We ran DFT (PBEsol) on cubic Ag2 Cd1 Li1 (No. 225) and found that its lowest optical phonon frequency at Γ (imaginary shown as negative) is 94.87 1/cm. When ZrCr3N4 (Cmmm) (at 6 GPa) is calculated with DFT (PBE), the net magnetic moment μ is 1.00 μB per atom. We ran rev-vdW-DF2 on ZrSiC2 (P-6m2) and found that its C33 is 187.3 GPa and its C44 is 70.15 GPa. We ran PBE+D3(BJ) on InGaSeTe (P-3m1) (remark: without LO-TO splitting) and found that its maximum zone-center phonon frequency (no LO-TO splitting) is 248 1/cm. We ran PET-OMat-S (machine-learned potential) on orthorhombic Mo2 Si6 W1 (No. 21) (+3% biaxial strain in the (010) plane) and found that its volume per atom is 14.2 A^3/atom. We ran DFT (PBEsol) on rhombohedral Al2 As1 P1 (No. 160) (+4.5% biaxial strain in the (0001) plane, other dimensions held) and found that its lowest optical phonon frequency at Γ (imaginary shown as negative) is 92.65 1/cm and its ε∞ (isotropic average) is 9.379. We ran DFT (PBE) on orthorhombic As1 Co1 (No. 62) and found that its longest As bond length in the first coordination shell is 2.506 Å. When monoclinic Mg1 O6 Sn5 (No. 6) is calculated with DFT-LDA (remark: doubtful: it includes the strain energy of another functional's geometry), the heat of formation is -1.60 eV/atom. We ran DFT (PBEsol) on half-Heusler ScPtSb (No. 216) and found that its lowest optical phonon frequency at Γ (imaginary shown as negative) is 159.1 1/cm. We ran DFT (PBE) on In3GaTe2Se2 (F222) (+0.5% biaxial strain in the (100) plane) and found that its E(ε) − E(0) is 0.038 meV/atom and its mean in-plane stress (negative in compression) is 0.202 GPa. We ran DFT (PBEsol) on orthorhombic O8 Ti1 Zr3 (No. 25) and found that its heat of formation is -3.39 eV/atom. When orthorhombic Ho2 Ni1 Pt7 Si1 (No. 38) is calculated with DFT (PBE), the volume per atom is 17.9 A^3/atom. When trigonal Ge1 Sc4 Te7 (No. 164) is calculated with r2SCAN meta-GGA, the electron band mass is 0.67 m_0. We ran r2SCAN meta-GGA on Ge2Si (I-4m2) (-1% biaxial strain in the (001) plane) and found that its volume per atom is 21.5 A^3/atom. When trigonal Hg4 S1 Se2 Te1 (No. 156) is calculated with DFT (PBE) (remark: doubtful), the heat of formation is -0.15 eV/atom. We ran DFT (PBEsol) on Cd3SSe2 (P3m1) and found that its volume per atom is 27.1 A^3/atom. We ran HSE06 hybrid DFT on an isolated sheet of S4 Se2 W3 (remark: doubtful) and found that its ionization potential is 5.65 eV. When an isolated sheet of Br3 Cr1 (+0.5% biaxial strain in its plane) is calculated with optB86b-vdW, the ionization potential is 6.38 eV. When vacancy-ordered double perovskite Rb2TeCl6 (-3.6% biaxial strain in the (001) plane) is calculated with AM05, the volume per atom is 30.9 A^3/atom. Experiment gives unstrained Rb2TeCl6 (Fm-3m) a volume of 29.77 Å³/atom (diffraction). When monoclinic Al4 O8 Sn1 Zn1 (No. 12) is calculated with SevenNet-l3i5 (machine-learned potential) (remark: without LO-TO splitting), the maximum zone-center phonon frequency (no LO-TO splitting) is 650 1/cm. When an isolated sheet of Bi1 Sb3 Se2 Te4 is calculated with DFT-LDA, the ionization potential is 5.38 eV. When A-type Y2O3 (No. 164) is calculated with DFT (PBEsol), the volume per atom is 13.3 A^3/atom. When Y2O3 (Ia-3) is measured, the volume is 14.87 Å³/atom (diffraction). When rhombohedral Si13 Sn1 (No. 146) is calculated with PET-OMAD-S (machine-learned potential), the lowest optical phonon frequency at Γ (imaginary shown as negative) is 99.48 1/cm. When hexagonal S1 Zn1 (No. 186) (started as P63mc (form 1)) is calculated with MACE-MPA-0+D3(BJ) (machine-learned potential), the heat of formation is -0.87 eV/atom. In the lab, S1 Zn1 (sphalerite, F-43m) shows a formation enthalpy of -202.9 kJ/mol (298 K). When trigonal Al1 B1 N3 Sc1 (No. 156) is calculated with PET-MAD-S 1.6 (machine-learned potential), the heat of formation is -0.72 eV/atom. When monoclinic C1 N3 Nb1 W3 (No. 8) (+1.5% biaxial strain in the (001) plane) is calculated with DFT (PBE), the volume per atom is 10.7 A^3/atom. When trigonal Mo1 N2 Nb1 (No. 164) is calculated with revTPSS, the DOS near EF (about ±0.2 eV) is 0.404 states/eV per atom and the average Fermi velocity is 5.919 10⁵ m/s. When cubic SrCl2 is calculated with PBE+D2, the calculated E_gap is 5.23 eV. When it is measured, the band gap is 7.5 eV. We ran r2SCAN meta-GGA on TlBiCr2O6 (Pmm2) and found that its volume per atom is 12.9 A^3/atom. We ran CHGNet 0.3.0 (machine-learned potential) on rhombohedral Fe1 Mg1 O3 (No. 148) (+4.5% biaxial strain in the (0001) plane) and found that its volume per atom is 10.8 A^3/atom. When Sr2ScTaO6 (P4/mmm) is calculated with DFT (PBEsol), the heat of formation is -3.24 eV/atom. We ran PBE+D3(BJ) on TaVO5 (P21/m) (+1.2% biaxial strain in the (001) plane) and found that its volume per atom is 12.3 A^3/atom. Experiment gives unstrained TaVO5 (Pnma) a volume of 16.19 Å³/atom (diffraction).